How well do first-principles methods describe Rb3BAs2 (C2/c)?

Density
- calculated, r²SCAN+rVV10: 3.41 g/cm³
- calculated, HSE06: 3.269 g/cm³
- calculated, r2SCAN: 3.31 g/cm³
- calculated, HSEsol: 3.43 g/cm³
- calculated, PBE: 3.22 g/cm³
- expt.: 3.334 g/cm³ (monoclinic, single crystal, X-ray density)

Volume
- calculated, PBEsol: 33.55 Å³/atom
- calculated, HSEsol: 33.66 Å³/atom
- calculated, the RPA on the volume (on PBEsol's orbitals): 34.11 Å³/atom
- calculated, HSE06: 35.31 Å³/atom
- calculated, r2SCAN: 34.87 Å³/atom
- calculated, r²SCAN+rVV10: 33.88 Å³/atom
- calculated, MS0: 35.73 Å³/atom
- calculated, PET-MAD-S 1.6 (machine-learned potential): 34.68 Å³/atom
- calculated, LDA: 31.71 Å³/atom
- calculated, PBE: 35.88 Å³/atom
- calculated, PBEsol0: 33.61 Å³/atom
- expt.: 34.62 Å³/atom (diffraction)